Calculated properties

Task: estimate the PBEsol result for ordered InSb<sub>0.5</sub>As<sub>0.5</sub> (space group I-42d).
Answer: mean atomic volume 24 Å³ per atom

Task: estimate the r²SCAN+rVV10 result for TaAlO<sub>4</sub> (space group Cmc2<sub>1</sub>).
Answer: mean atomic volume 12 Å³ per atom
Measurements on TaAlO4 (C2/m) find a volume of 11.73 Å³/atom (diffraction).

Q: What does MACE-MPA-0 (machine-learned potential) give for ordered Ge<sub>0.25</sub>Si<sub>0.75</sub> (space group Pmma)?
A: The mean atomic volume is 21 Å³ per atom.

Task: estimate the PET-OMat-S (machine-learned potential) result for AlGa3BAs5 (space group R3m).
Answer: mean atomic volume 22 Å³ per atom